When zinc blende BP (-3% uniaxial deformation along [110]) is calculated with PBE (remark: without LO-TO splitting), the highest phonon wavenumber at q = 0 (without LO–TO splitting) is 833 cm-1. Experiment gives unstrained BP (zinc blende, F-43m) a highest zone-centre phonon of 794 cm⁻¹ (300 K, Raman scattering).
When rock salt ZrN (+1.5% equibiaxial strain in (001)) is calculated with PBEsol (remark: without LO-TO splitting), the highest phonon wavenumber at q = 0 (without LO–TO splitting) is 511 cm-1.
We ran PBEsol on Ge2 N4 Si1 in Cc (-3% uniaxial deformation along [010]) (remark: without LO-TO splitting) and found that its highest phonon wavenumber at q = 0 (without LO–TO splitting) is 907 cm-1.
We ran PBE on Al1 Sb1 in Pmmn (+1.6% equibiaxial strain in (100)) (remark: without LO-TO splitting) and found that its highest phonon wavenumber at q = 0 (without LO–TO splitting) is 189 cm-1. Measurements on unstrained Al1 Sb1 (F-43m) find a highest zone-centre phonon of 319 cm⁻¹ (infrared reststrahlen reflectivity).
We ran PET-OMat-S (machine-learned potential) on BaNi2GePb in I4mm (remark: without LO-TO splitting) and found that its highest phonon wavenumber at q = 0 (without LO–TO splitting) is 245 cm-1.
When Mg1 Na2 Sn1 in P6₃/mmc (-3% equibiaxial strain in (0001)) is calculated with PET-OMat-S (machine-learned potential) (remark: without LO-TO splitting), the highest phonon wavenumber at q = 0 (without LO–TO splitting) is 258 cm-1.
We ran PBEsol on ReO3-type AlF₃ (+0.75% equibiaxial strain in (111)) (remark: without LO-TO splitting) and found that its highest phonon wavenumber at q = 0 (without LO–TO splitting) is 650 cm-1.
We ran rSCAN on B2 CoAl in Pm3̄m (at 6 gigapascals) (remark: without LO-TO splitting) and found that its highest phonon wavenumber at q = 0 (without LO–TO splitting) is 363 cm-1.
When cubic ZrO2 in Fm-3m is calculated with PET-OMat-S (machine-learned potential) (remark: without LO-TO splitting), the highest phonon wavenumber at q = 0 (without LO–TO splitting) is 545 cm-1. In experiments on ZrO2 (monoclinic, P21/c), the highest zone-centre phonon is 757 cm⁻¹ (highest Raman-active mode, Raman spectroscopy).
We ran MACE-MPA-0 (machine-learned potential) on La1 Lu1 O3 in C2/m (remark: without LO-TO splitting) and found that its highest phonon wavenumber at q = 0 (without LO–TO splitting) is 532 cm-1.
We ran PET-OMAD-S (machine-learned potential) on Mo1 Si6 W2 in C222 (+1% equibiaxial strain in (100)) (remark: without LO-TO splitting) and found that its highest phonon wavenumber at q = 0 (without LO–TO splitting) is 399 cm-1.
We ran GFN1-xTB (tight binding) on rock salt InN in Fm3̄m (remark: without LO-TO splitting) and found that its highest phonon wavenumber at q = 0 (without LO–TO splitting) is 256 cm-1. Measurements on InN (F-43m) find a highest zone-centre phonon of 457 cm⁻¹ (film, Raman scattering).
We ran PBEsol on B4 W1 in Immm (-0.75% equibiaxial strain in (001)) (remark: without LO-TO splitting) and found that its highest phonon wavenumber at q = 0 (without LO–TO splitting) is 871 cm-1.
When La2NiSiO6 in P4/mmm is calculated with PBEsol (remark: not the ground state; without LO-TO splitting), the highest phonon wavenumber at q = 0 (without LO–TO splitting) is 798 cm-1.
When Co1 P2 Zr1 in P4/nmm (+3% uniaxial deformation along [001]) is calculated with MACE-MPA-0 (machine-learned potential) (remark: without LO-TO splitting), the highest phonon wavenumber at q = 0 (without LO–TO splitting) is 359 cm-1.
When Cd4 Hg1 Te5 in Imm2 is calculated with MACE-MPA-0 (machine-learned potential) (remark: without LO-TO splitting), the highest phonon wavenumber at q = 0 (without LO–TO splitting) is 144 cm-1.